cubic perovskite strontium manganite / optB88-vdW / magnetic moment: 0.00 Bohr magnetons per atom
colquiriite-type CrCaLiF$_6$, ferromagnetic (0001) planes stacked antiferromagnetically / DFT-PBE / magnetic moment: 0.00 Bohr magnetons per atom
manganese aluminum (#221), at the lattice parameters of MnFe / optB86b-vdW / magnetic moment: 0.85 Bohr magnetons per atom
neodymium monoselenide (#225), at the lattice parameters of NdTe / DFT-r2SCAN / magnetic moment: 1.89 Bohr magnetons per atom
PdCo$_3$Fe$_4$ (#65) / DFT-r2SCAN / magnetic moment: 2.27 Bohr magnetons per atom
NiFe$_2$MnB$_2$ (#42), +5.4% shear deformation between [100] and [010] / DFT-PBEsol / magnetic moment: 0.91 Bohr magnetons per atom
HfMo₂ReS₈ (P3m1, No. 156), in the TiMo₂ReS₈ lattice / DFT (LDA) / magnetic moment: 0.04 Bohr magnetons per atom
MnYSi (#129) / DFT-r2SCAN / magnetic moment: 0.65 Bohr magnetons per atom
BaFe2P2I2 (Immm), +0.5% uniaxial strain along [100] / DFT-PBEsol / magnetic moment: 0.34 Bohr magnetons per atom
gamma′-Ni$_3$Al, at the lattice parameters of MnNi$_3$ / r²SCAN+rVV10 / magnetic moment: 0.22 Bohr magnetons per atom [experiment: unstrained Ni3Al (Pm-3m): net moment = 0.0563 μB/atom (at a low temperature)]
CoRuBi$_2$O$_6$ (#12), at 3 GPa / DFT-r2SCAN (remark: doubtful) / magnetic moment: 0.45 Bohr magnetons per atom
manganese chloride (#12), (001) in-plane biaxial strain of -1.2% / rev-vdW-DF2 / magnetic moment: 0.00 Bohr magnetons per atom